Computed values

1. beta-GaS (space group P63/mmc): r2SCAN, Reuss's bound, as under hydrostatic pressure incompressibility 14 GPa; vs measured: bulk modulus = 37 GPa
2. cotunnite-type SnCl2 (space group Pnma), on the r2SCAN+rVV10 structure: HSE06 calculated direct gap E<sub>g</sub>^dir 4.16 eV; vs measured: band gap = 3.9 eV (300 K, diffuse reflectance)
3. bismuth copper selenium oxide (space group P4/nmm, No. 129): r2SCAN+rVV10 second-order elastic constant C<sub>33</sub> 110 GPa, second-order elastic constant C<sub>44</sub> 31.8 GPa, second-order elastic constant C<sub>66</sub> 47.0 GPa
4. A-type lanthanum sesquioxide: optB88-vdW volume per atom 16.5 Å³/atom; vs measured: La2O3 (Ia-3): volume = 18.62 Å³/atom (diffraction)
5. orthorhombic caesium lead bromide (space group Pnma, No. 62): HSE06 volume per atom 41.1 Å³/atom; vs measured: volume = 39.66 Å³/atom (293 K, diffraction)
6. MnPS3 (space group C2/m): optB88-vdW lattice parameter a 6.048 angstrom, lattice constant b 10.486 angstrom, c-axis length 6.770 angstrom, crystallographic angle β 107.17 deg; vs measured: a = 6.077, b = 10.55, c = 6.805 Å (monoclinic layered, powder XRD, on the paper's own axes)
7. TiAl3-type VPt<sub>3</sub>: revPBE+D3 lattice parameter a 3.826 angstrom, c-axis length 7.783 angstrom; vs measured: a = 3.861, c = 7.824 Å (diffraction)
8. Rh2TiSn (space group I4/mmm): r2SCAN+rVV10 enthalpy of formation -0.81 eV/atom
9. δ-MoN (space group P63mc): BEEF-vdW enthalpy of formation -0.32 eV/atom; vs measured: MoN (phase not stated): formation enthalpy = -70 kJ/mol, or -0.363 eV/atom
10. rock-salt MnO (space group Fm-3m): r2SCAN+U spin contribution to the Mn magnetic moment 4.25 μ_B; vs measured: ordered moment = 4.61 μB (for Mn, at 2 K, by neutron diffraction, on a powder)
11. tugarinovite (molybdenum(IV) oxide): PBEsol net spin moment 0.00 μB per atom
12. CrF2 (space group P21/c): revPBE+D3 (remark: D3 may have made this false) calculated VBM–CBM gap 1.28 eV
13. CuCd(SeO<sub>3</sub>)<sub>2</sub> (space group P2<sub>1</sub>/c, No. 14): PBEsol lattice parameter a 7.495 angstrom, lattice constant b 10.538 angstrom, crystallographic angle β 93.71 deg
14. BaEr2ZnO5 (space group Pnma): r2SCAN0 volume per atom 13.3 Å³/atom; vs measured: volume = 13.61 Å³/atom (diffraction)
15. dolomite CaMg(CO3)2 (space group R-3): r2SCAN+D3 enthalpy of formation -2.36 eV/atom; vs measured: formation enthalpy = -2324.5 kJ/mol (dolomite, 298 K, calorimetry)
16. chalcopyrite cadmium silicon diphosphide: r2SCAN crystal cohesive energy 3.42 eV/atom